Calculations on Mn$_3$AlC (#221) with optB88-vdW yield a near-Fermi-level density of states (DOS, window half-width ≈ 0.4 eV) of 0.990 states/eV per atom, a spin polarization ratio near the Fermi energy of -36.00 % and a maximum spin magnetic moment on a single atom of 2.144 μB. Experimentally, Mn3AlC (Pm-3m) has an ordered moment of 1.25 μB (perovskite type, for Mn). Calculations on InB$_2$P$_2$As (#119) with PBEsol yield a near-Fermi-level density of states (DOS, window half-width ≈ 0.4 eV) of 0.070 states/eV per atom. Calculations on a 2D form of bismuthinite (Bi$_2$S$_3$) (number of layers: 1) with LDA yield a harmonic mean of the directional hole effective masses of 0.610 mₑ. With r²SCAN, we obtain for a (11$\bar{2}$0)-oriented surface of CdZrCSe (#156) (film thickness 6.0 Å) an EA of 2.28 eV. With r²SCAN+D3(BJ), we obtain for NbW$_3$Se$_7$S (#6) a heat of formation of -0.62 eV/atom. With MACE-MPA-0 (machine-learned potential), we obtain for Sr$_2$InTaO$_6$ (#123) an atomic volume of 14.2 A^3/atom. When Sr2InTaO6 (C2/m) is measured, the volume is 13.61 Å³/atom (diffraction). With r²SCAN, we obtain for a neutral interstitial O atom in diamond cubic Sn (cell size N$_{atoms}$ = 32) a greatest distance moved by any host atom of 0.443 Å. Calculations on a (100)-oriented surface of PtPdSi$_2$ (#31) (film thickness 5.3 Å) with PET-OMat-S (machine-learned potential) yield a surface energy σ of 1.29 J/m2.